Calculated properties

compound, space group, case, functional, magnetic moment per atom [Bohr magnetons per atom], experiment
Rb₂AuMnCl₆, P3̄m1, -, PBEsol, 0.41, -
Mn₃FeSi₄, R3, -, revPBE, 0.36, -
PtNi₂, Cmcm, -, WC, 0.53, -
Ag₂MnFeF₇, Imma, -, r²SCAN, 0.00, -
CsNiCl₃, P6₃/mmc, -, vdW-DF-cx, 0.40, -
EuPdNiAs₂, P4/nmm, at the lattice parameters of EuPdPtAs₂, PBE, 1.37, -
tavorite LiHFePO₅, -, FM state, r²SCAN0, 0.56, -
CaCu5-type GdCo₅, -, -1.5% uniaxial strain parallel to [0001], WC, 2.34, unstrained GdCo5 (P6/mmm): saturation moment per atom 0.2283 μB (low-temperature experimental moment)